Simulation summary

V₈Rh (I4/mmm) | r2SCAN (remark: the magnetic order is undecided) | maximum local magnetic moment: 0.09 μ_B | μ0M: 0.04 T | abs((N_↑ − N_↓)/(N_↑ + N_↓)) at EF: 9 % | energy of the lowest non-ferromagnetic order relative to the ferromagnetic state: 0.0 meV per magnetic atom
SrBiVO5 (P1) | r2SCAN+rVV10 | magnetization M: 0.00 μB/atom
CaPt₃P₂F₂ (P1̄), without spin polarization | r2SCAN | volume per atom: 16.1 Å^3/atom
Co2FeGe (Cmcm) | r2SCAN | crystallographic density Dx: 8.75 g cm⁻³ | E_hull (compound itself excluded from the hull): 44 meV atom⁻¹ | atomisation energy per atom: 4.66 eV per atom | DOS(EF): 0.19 per eV per atom
MnCoB₂ (Pmma) | r2SCAN | magnetization M: 0.00 μB/atom [measured: Co0.5Mn0.5B (alloy, Pnma): saturation moment per atom 0.4245 μB (VSM)]
Ba2NiPdO5 (P4/nmm) | r2SCAN+U | formation energy from the elements: -1.75 eV per atom
AlSnTaO₆ (Pnc2) | r2SCAN+rVV10 | crystallographic density Dx: 7.34 g cm⁻³ | E_hull (compound itself excluded from the hull): 42 meV atom⁻¹ | atomisation energy per atom: 6.41 eV per atom
Ir₂FeAl (Fm3̄m), (3 3 1) surface plane | r2SCAN | E_vac − EF: 4.94 eV
K5Ag4TbCu4F32 (P4), (101) surface | r2SCAN (remark: perhaps lowered by a distortion) | specific surface energy: 0.34 J/m²
Ag₅Co₃F₁₄ (R3̄m) | r2SCAN (remark: the magnetic order is undecided) | magnetization M: 0.18 μB/atom
FePdSbO₅ (P1̄) | r2SCAN+U+rVV10 (remark: the magnetic order is undecided) | magnetization M: 0.00 μB/atom
MnRh2O5H (P-6m2) | HSE06 | theoretical smallest direct gap: 2.53 eV